Calculated properties

[DFT (r2SCAN)] Ta₂NbAu₂ [I4/mmm]: energy of formation = -0.18 eV per atom
[hybrid DFT (HSE06)] CuNiF6 [P-1]: energy of formation = -1.67 eV per atom
[HSEsol] Mg7Cd8SnSi16P32 [P2]: energy of formation = -0.34 eV per atom
[DFT (r2SCAN)] AlCr₃O₆ [R3̄]: energy of formation = -2.53 eV per atom
[r²SCAN+rVV10] LaCu3 [Immm]: energy of formation = -0.11 eV per atom
[DFT (r2SCAN)] Ga3AlO6 [P-1]: energy of formation = -2.39 eV per atom
[DFT (r2SCAN)] Co3NiGe4 [R3]: energy of formation = -0.04 eV per atom
[hybrid DFT (HSE06)] Cs₂Mg₃O₄ [Ibam]: energy of formation = -2.07 eV per atom
[DFT (r2SCAN)] Cr₈AlGe₂C₄ [P6̄m2]: energy of formation = 0.02 eV per atom
[DFT (r2SCAN)] Na₇EuBe₈SiO₄(AsO₄)₇ [I4̄]: energy of formation = -2.21 eV per atom
[DFT (r2SCAN)] Ba₂FeO₄ [I4/mmm]: energy of formation = -2.44 eV per atom
[DFT (r2SCAN)] KSn₂I₄Br [P2₁/c]: energy of formation = -0.87 eV per atom
[DFT (r2SCAN)] Ni₃RuPt₂ [C2/m]: energy of formation = -0.01 eV per atom
[DFT (r2SCAN)] K4Li3Tl2Ga3F18 [R-3m]: energy of formation = -2.94 eV per atom
[DFT (r2SCAN)] Co2FeSi [Cmcm], no spin: energy of formation = 0.05 eV per atom [measured: Co2FeSi (Fm-3m): formation enthalpy = -154 kJ/mol (powder, 298 K, high-temperature direct synthesis calorimetry)]
[DFT (r2SCAN)] Ra5Ag10HfGe4S20 [I222]: energy of formation = -0.99 eV per atom
[DFT (r2SCAN)] PbZr₂O₆ [Pc]: energy of formation = -2.78 eV per atom
[DFT (r2SCAN)] Pd₂InSe [Fm3̄m]: energy of formation = -0.24 eV per atom
[r²SCAN+rVV10] PbHgS₂ [Fd3̄m]: energy of formation = -0.37 eV per atom
[r²SCAN+rVV10] Ca₅Cd₃O₈ [R3̄m]: energy of formation = -2.55 eV per atom
[DFT (r2SCAN)] Th₆PtCd₂ [P6̄2m]: energy of formation = -0.33 eV per atom
[DFT (r2SCAN)] NbFe₂ [Fd3̄m]: energy of formation = -0.02 eV per atom [measured: NbFe2 (C14 Laves (MgZn2 type), P63/mmc): formation enthalpy = -40.8 kJ/mol (drop solution calorimetry)]
[r²SCAN+rVV10] NiIrGa₂ [Fm3̄m]: energy of formation = -0.37 eV per atom
[DFT (r2SCAN)] Ba₆Sc₂Te₃O₁₈ [Immm]: energy of formation = -2.63 eV per atom
[DFT (r2SCAN)] Cs4BaCl6 [R-3c]: energy of formation = -2.42 eV per atom
[DFT (r2SCAN)] Y2Pb3O2 [I4/mmm]: energy of formation = -1.96 eV per atom
[revTPSS] CrCo2 [P63/mmc]: energy of formation = 0.11 eV per atom
[DFT (r2SCAN)] VW4 [I4/mmm]: energy of formation = -0.07 eV per atom
[DFT-PBEsol] CaPd2Ga2 [I4/mmm]: energy of formation = -0.73 eV per atom
[DFT (r2SCAN)] Mn₂HfO₆ [P3̄1m]: energy of formation = -2.61 eV per atom
[r²SCAN+rVV10] Ba₃WO₆ [Fm3̄m]: energy of formation = -2.90 eV per atom
[DFT (r2SCAN)] Th₂TiN₃ [Immm]: energy of formation = -1.76 eV per atom